Calculated properties

At the PBEsol+U level, a (001)-oriented surface of scheelite scandium orthovanadate (10.5 Å thick) shows a theoretical min. direct gap of 2.588 eV. Experiment gives bulk ScVO4 (I41/amd) an optical gap of 3.49 eV (77 K, lowest band of the luminescence excitation spectrum).
According to HSE03, a (100)-oriented surface of PtCo2 in Pnma, #62 (7.7 Å thick) (remark: doubtful: the cells may be in different spin or electronic states, so their differences needn't come from the stated change) has a magnetization M of 1.5 μB/atom.
At the r²SCAN+D3(BJ) level, B substituting for Se (site 2 of 2) in epsilon-indium(II) selenide (1 in every 16 substituted) shows an a-axis length of 4.022 angstrom, a lattice constant c of 16.66 angstrom, an average bond length at the dopant site (3 nearest neighbors) of 2.271 angstrom and a volume change per atom of -1.325 %.
At the GGA-PBEsol level, Sn3GaTi2 in Pm, #6 shows an atomic volume of 19 Å3/atom.
According to HSE, a neutral Fe self-interstitial in FeNa2Se2 in Ibam, #72 (30-atom host supercell, chemical potentials taken from the elemental phases) (remark: not the ground state; doubtful: the cells may differ in a second way, such as a distortion that only some of them made, so their differences needn't come from the stated change) has a formation energy E_f of 1.3 eV.
At the r²SCAN level, a neutral Al monovacancy in AlCu2Pt in P4/mmm, #123 (32-atom host supercell) shows a DOS within ~0.4 eV of EF of 0.304 states/eV per atom.
At the HSE level, Ga3Cu3Rh in P63/m, #176 shows a theoretical bandgap energy of 0.0 eV.
According to rev-vdW-DF2, a (10-11)-oriented surface of Bi2SrO6 in P63/mcm, #193 (8.8 Å thick) (remark: doubtful: it includes the strain energy of another functional's geometry) has a surface formation energy of 1.1 J/m².
At the HISS level, Pb substituting for Ta in Pd2Ta in Immm, #71 (1 in every 9 substituted) shows a DOS within ~0.4 eV of EF of 0.411 states/eV per atom.
At the HSE06+D3 level, a sheet of YFBr2 in P63/mmc (1 layer) shows a theoretical min. direct gap of 5.220 eV.
According to GGA-PBEsol, YScZnIn in P42/mmc has a formation energy of -0.4 eV per atom.
At the GGA-PBEsol level, a (100)-oriented surface of Pt2IrLa3 in C2/m, #12 (13.7 Å thick) shows a surface formation energy of 1.1 J/m².
According to GGA-PBEsol, the (11-20) surface of CoPbO6At in P312 (7.8 Å film) (remark: doubtful: the cell isn't fully relaxed) has a magnetization M of 0.1 μB/atom.
According to OFR2, A15 triniobium aluminide has an atomic volume of 17 Å3/atom.
At the GGA-PBEsol level, the (10-11) surface of CoPd in R-3m (9.1 Å film) shows a surface formation energy of 1.9 J/m².
According to GGA-PBEsol, a (001)-oriented surface of CrHfP in Pnma, #62 (11.2 Å thick) has a nearest-neighbor distance averaged over all atoms of 2.452 angstrom, an extent of the slab's atomic coordinates along the surface normal of 9.831 angstrom and a minimum distance between any two atoms of 2.360 angstrom.
According to r²SCAN+rVV10, a neutral Rh monovacancy in CoRhRu in I4mm, #107 (27-atom host supercell) (remark: doubtful) has a M_tot per cell of 21.21 μ_B.
According to r²SCAN, neutral antisite Pt on the Ga sublattice in GaPtCa in P-6m2, #187 (36-atom host supercell) has a mean radial shift ⟨Δr⟩ of the defect's first neighbours (negative if inward) of 0.144 angstrom and a maximum host-atom displacement of 0.177 angstrom.
At the HSE level, a neutral Lu vacancy in a sheet of LuH2Br (32-atom cell) shows a theoretical widest gap in the density of states around EF of 2.229 eV and a theoretical energy gap between occupied and unoccupied states of 0.000 eV.
At the r²SCAN+SOC level, InCuPtMg in F-43m, #216 shows an atomic volume of 16 Å3/atom.
According to GGA-PBEsol, CoPtNi2Al4 in P4mm has a DOS within ~0.4 eV of EF of 0.454 states/eV per atom, an electron spin polarization in an energy window around EF of 5.49 % and a largest local spin magnetic moment μ_spin of 0.402 μ_B.
At the SevenNet-0 (machine-learned potential) level, Al4NiPt2 in R-3m, #166 shows an isotropic shear modulus μ (Hill approximation) of 20.57 GPa, a VRH-averaged elastic modulus E of 58.65 GPa, a C11 of 182.6 GPa, a C12 of 126.7 GPa, a C13 of 99.38 GPa and a C33 of 175.3 GPa.
According to GFN1-xTB (tight binding), a neutral S monovacancy (site 1 of 4) in WSSe in Pm, #6 (24-atom host supercell) (remark: doubtful: it relaxed to a cell whose proportions differ from the given one's by over 8%) has a theoretical widest gap in the density of states around EF of 0.219 eV and a theoretical energy gap between occupied and unoccupied states of 0.219 eV. Experiment gives WSSe (P3m1) an optical gap of 1.84 eV (film, 1 layer, photoluminescence band centre).
At the HISS level, the (010) surface of Ag2HgSnS3Te in Cm (16.3 Å film) shows a theoretical bandgap energy of 1.9 eV.
According to LDA, Ge substituting for N in CuH6N2Br in C2/c, #15 (1 in every 12 substituted) (remark: doubtful: the moment doesn't fit the electron count, so bands are partly filled on this k-mesh) has a theoretical widest gap in the density of states around EF of 2.204 eV and a theoretical energy gap between occupied and unoccupied states of 0.000 eV.
At the r²SCAN+D3(BJ)-ATM level, RuNbGe in P-6m2, #187 shows a DOS within ~0.4 eV of EF of 0.500 states/eV per atom.
According to r²SCAN, Ti2PtNiGe2 in P-4m2 has an a-axis length of 4.071 angstrom and a lattice constant c of 5.860 angstrom.
At the GGA-PBEsol level, Ni substituting for Ag (next to 7 Ag, 2 Au and 2 Ga) in GaAg7Au3 in P3, #143 (1 in every 21 substituted) shows a substitution energy of 0.4 eV.
At the HSE level, Cl substituting for O (site 4 of 4) in LiInW2O8 in C2/c (1 in 32) shows an a-axis length of 9.705 angstrom, a b-axis length of 11.71 angstrom, a lattice constant c of 5.017 angstrom, an average bond length at the dopant site (3 nearest neighbors) of 2.412 angstrom and a volume change per atom of 2.258 %.
According to LDA, a (100)-oriented surface of Al2Ta3 in P4/mbm, #127 (13.8 Å thick) has a DOS within ~0.2 eV of EF of 0.619 states/eV per atom.
According to r²SCAN, a (10-10)-oriented surface of Cr4Mo2V3 in P-3m1, #164 (7.2 Å thick) has a work function φ of 4.0 eV.
At the LDA level, a (010)-oriented surface of Sn2BaCs2S4 in C2/m, #12 (4.1 Å thick) shows a theoretical bandgap energy of 1.4 eV.